| Compound | Symmetry | System | experimental value | Functional | Remark | Result |
|---|---|---|---|---|---|---|
| Cr₂O | P3̄m1, no. 164 | - | - | HSE06 | not the ground state; doubtful | mean atomic volume 9.3 Å³/atom |
| RbK₅P₂ | P3m1, no. 156 | (0001) biaxial strain, ε = +0.75% | - | LDA | - | E_strain 0.452 meV per atom; mean in-plane stress (negative in compression) 0.325 GPa |
| Mn₃Si | P6₃/mmc, no. 194 | - | - | PBEsol+DMFT | not the ground state | largest lasting magnetic moment of any d shell in the paramagnetic regime 1.169 Bohr magnetons; max. d-shell μ_inst 2.252 Bohr magnetons; ratio of the quasiparticle effective mass to the band mass 2.624 |
| Na₃Ag₃As₂ | R3̄m, no. 166 | - | - | PET-OMat-S+D3(BJ) (machine-learned potential) | - | E_form -0.24 eV atom⁻¹ |
| MoAgGa₂ | P4/mmm, no. 123 | - | - | LDA | - | mean atomic volume 14.7 Å³/atom |
| wurtzite AlSb | P6₃mc, no. 186 | - | AlSb (F-43m): band gap = 1.6 eV | PBEsol | - | calculated band gap E_g 0.97 eV |
| Al2Si2S5O | Cm | - | - | PBEsol | - | average high-frequency dielectric constant 6.678; orientationally averaged refractive index in the long-wavelength limit 2.584 |
| PtCo₂Pd | P4mm, no. 99 | - | - | PBEsol+DMFT | - | largest lasting magnetic moment of any d shell in the paramagnetic regime 1.399 Bohr magnetons; max. d-shell μ_inst 1.830 Bohr magnetons; ratio of the quasiparticle effective mass to the band mass 3.111 |
| ScAlN2 | Pmc21 | +1.5% uniaxial strain along [010] | - | TM | - | mean atomic volume 11.9 Å³/atom |
| Ca₄LaYN₄ | P2/m, no. 10 | - | - | PET-OMat-S (machine-learned potential) | - | mean atomic volume 21.4 Å³/atom |
| AlAsO₄ | I4₁md, no. 109 | - | - | TASK | - | hole eff. mass (directional harmonic avg.) 1.382 m_0 |
| γ-CuBr | F-43m | - | volume = 23.03 Å³/atom (diffraction) | PET-OMat-S (machine-learned potential) | - | mean atomic volume 23.2 Å³/atom |
| RbCdInCl₆ | P312, no. 149 | - | - | r²SCAN | - | softest optical mode frequency at q = 0 (negative if unstable) 49.54 1/cm; average high-frequency dielectric constant 2.635; orientationally averaged refractive index in the long-wavelength limit 1.623; signed birefringence (n_ε − n_ω) -0.105 |
| ScInS₃ | P2₁/m, no. 11 | uniaxial [010] strain of -0.75% | - | HSE06+D3 | - | softest optical mode frequency at q = 0 (negative if unstable) 29.68 1/cm |
| K₂HgSe | Fm3̄m, no. 225 | - | - | r²SCAN | - | mean atomic volume 31.3 Å³/atom |
| Hg₄RhNi | I4/mmm, no. 139 | - | - | LDA | - | mean atomic volume 19.6 Å³/atom |
| Ca₂MgTeO₆ | C2/m, no. 12 | - | - | MACE-MPA-0+D3(BJ) (machine-learned potential) | - | softest optical mode frequency at q = 0 (negative if unstable) 84.18 1/cm |
| MoFe5 | C2/m | - | - | vdW-DF-cx | doubtful: it includes the strain energy of another functional's geometry | E_form 0.04 eV atom⁻¹ |
| B3PAsSb | Cm | - | - | optPBE-vdW | - | hole eff. mass (directional harmonic avg.) 0.256 m_0 |
| Co₃Ga₂Ge | Cmmm, no. 65 | - | - | r²SCAN | - | net spin moment 0.32 μB per atom |
| La4Ni3O8 | I4/mmm | - | - | r²SCAN | without LO-TO splitting | highest optical phonon frequency at Γ 504 1/cm |
| Ag₂ZnSiSe₄ | Pc, no. 7 | - | - | PET-OMAD-S (machine-learned potential) | - | incompressibility 58 GPa |
| TaTi3C2N2 | P-6m2 | - | - | PBEsol | - | N(E) within ~0.2 eV of E_F 0.377 states/eV per atom; G_H 156.5 GPa; Young's modulus E in the Hill approximation 397.8 GPa; elastic modulus C11 555.4 GPa; elastic modulus C12 163.6 GPa; elastic modulus C13 138.9 GPa |
| GaAl2As3 | C2221 | - | - | r²SCAN | doubtful | CBM effective mass 0.35 m_0 |